Calculated properties

| Compound | Space group | Case | Method | Remark | Theoretical band gap [eV] | observed |
|---|---|---|---|---|---|---|
| monoclinic PtPdSe2S2 | P21 | +3% [100] uniaxial strain, lateral dimensions fixed | HSE06 | - | 0.89 | - |
| trigonal Zr4In2BO | P-3m1 | - | LDA | - | 0.00 | - |
| Sb2OTe2 | - | sheet, -0.75% biaxial strain in its plane | HSE06@PBE | - | 1.44 | - |
| trigonal PbSnCSe | P3m1 | - | SCAN | doubtful: so small a gap may close between the k-points | 0.04 | - |
| gallium arsenide | - | - | HSE06 | - | 1.14 | band gap 1.42 eV (zincblende, 300 K, spectroscopic ellipsometry) |
| tetragonal MnFeNi6 | P4/mmm | (100) plane strained biaxially by +1% | PBE | - | 0.00 | - |
| PbB2GeO6 | R-3 | -0.5% biaxial strain in the (0001) plane | HSE06@PBE | - | 5.09 | - |
| orthorhombic Al4PAs2Sb | Pmm2 | at the lattice parameters of Ga4PAs2Sb | HSE06 | - | 1.31 | - |
| Ca3Y3Sn2 | Pmmm | - | PBE | - | 0.00 | - |
| tetragonal SrAgSF | P4/nmm | uniaxial [001] strain of -1.2% | r²SCAN | - | 1.77 | - |
| chalcopyrite AgInS2 | I-42d | -1% biaxial strain in the (110) plane | r²SCAN | - | 0.83 | unstrained AgInS2 (I-42d): band gap 1.87 eV (300 K) |
| LaInN2 | P4/mmm | - | PBEsol | - | 0.00 | - |
| rhombohedral lithium aluminum disulfide | R3m | - | r2SCANh | - | 2.86 | - |
| MoSeTe | P63mc | +1.5% biaxial strain in the (0001) plane | PBE | - | 0.61 | - |
| rhombohedral NaLiNb2O6 | R3 | at p = 12 GPa | HSE06@PBE | - | 5.25 | - |
| orthorhombic Zr2NiAuIn | Cmmm | - | r²SCAN | - | 0.00 | - |
| monoclinic La2Nb2O9 | C2/m | - | HSE03 | - | 0.00 | - |
| tetragonal CsInCl4 | P42/nmc | at p = 8 GPa | PBEsol | - | 3.37 | - |
| rhombohedral KNbSe3 | R3m | - | PBE | - | 0.16 | - |
| cubic AuCdSb | F-43m | - | PBEsol | - | 0.00 | - |
| rhombohedral germanium telluride | - | at p = 1.5 GPa | PBEsol | - | 0.30 | GeTe (distorted rock salt, R3m) at ambient pressure: band gap 0.6 eV |
| hexagonal cadmium telluride | P6222 | - | PBE | - | 0.18 | CdTe (phase not stated): band gap 1.5 eV (bulk crystal) |
| niobium diselenide | - | 2D sheet, uniaxial strain of +2% parallel to the shortest primitive vector, no Poisson relaxation | SCAN | - | 0.00 | - |
| tetragonal tungsten trioxide | P4/nmm | (001) plane strained biaxially by -1.5% | TPSS | - | 0.71 | unstrained WO3 (P21/c): band gap 2.7 eV (indirect) |